Calculated properties

| compound | symmetry | system | theory | remark | result | lab value |
|---|---|---|---|---|---|---|
| hcp rhodium | - | -0.5% uniaxial strain along [0001] | DFT (PBE) | doubtful | mean Fermi velocity 3.648 10⁵ m/s | - |
| L11 PtCu | - | - | SCAN | - | mean Fermi velocity 8.077 10⁵ m/s | - |
| rhombohedral CuIn | #166 | - | DFT (PBE) | doubtful | mean Fermi velocity 10.63 10⁵ m/s | - |
| trigonal InGaNSb | #156 | on the lattice of InAlNSb | revTPSS | doubtful | mean Fermi velocity 4.169 10⁵ m/s | - |
| TlBi2 | P6/mmm | - | DFT (r2SCAN) | doubtful | mean Fermi velocity 10.67 10⁵ m/s | - |
| orthorhombic Ca2GaPb | #38 | on the lattice of Ca2GaSn | DFT (PBEsol) | - | mean Fermi velocity 4.272 10⁵ m/s | - |
| L12 Ni3Ge | - | - | PW91 | - | mean Fermi velocity 1.583 10⁵ m/s; shear modulus (Hill average) 82.64 GPa; Young's modulus (Hill average) 216.3 GPa; elastic constant C11 270.1 GPa; elastic constant C12 147.1 GPa; elastic constant C44 100.7 GPa | C11 = 263 GPa (single crystal), C12 = 143 GPa (single crystal), C44 = 103 GPa (L12) |
| tetragonal InLiSe | #123 | - | DFT (PBEsol) | doubtful | mean Fermi velocity 6.986 10⁵ m/s | - |